Computed values

Formula  Space group  Case  Method  Atomic volume [Å³/atom]  expt.
Br4ClCsSr2  I4/mcm  -  r2SCAN+rVV10  32.7  -
Ga3Ir2La3Pt  P-62m  -  r2SCAN  21.1  -
BS3Tl3  P2_1/m  -  PBE  28.1  volume = 24.98 Å³/atom (diffraction)
As3Ga5Te3  P31m  -  PBE  27.5  -
FeGe2InO7  C2  -  r2SCAN+U  12.2  -
CCsN2Rb  P-3m1  -  r2SCAN  27.8  -
B2Cu2S5Zn  P2_1  -  r2SCAN  15.7  -
CuF4Sr  I4/mcm  -  HSE06  14.4  volume = 14.16 Å³/atom (diffraction)
Be4Cl3F5  P1  -  r2SCAN  16.2  -
Ba2CrRuO6  R-3m  -  r2SCAN  13.2  -
CsLi2Bi  R-3m  -  r2SCAN  34.4  -
CrCl2  P21/c  -  r2SCAN+U  24.1  CrCl2 (Pnnm): volume = 22.88 Å³/atom (diffraction)
K3SbTe4  I-43m  -  r2SCAN  39.3  -
HS2Ta  P3m1  -  PBE  16.0  -
BeRuTi2  Fm-3m  -  r2SCAN  13.8  -
Na2PdH2  I4/mmm  -  r2SCAN  14.1  -
GdVWO6  P21  -  r2SCAN  12.4  -
Cd4CsSb3  Cmcm  -  r2SCAN+rVV10  31.5  -
BaN4TiW  I-4  -  HSE06  19.4  -
BFeMn  C2/m  -  r2SCAN  9.4  -
GaNb2Rh4Zn  P4/mmm  -  r2SCAN  14.8  -
CaF4Nd2S2  I4/mmm  -  PBE  16.8  -
Cs2PtO2  Immm  no spin  r2SCAN  20.6  -
Cs2GeSb4Zn3  C222  -  r2SCAN  31.6  -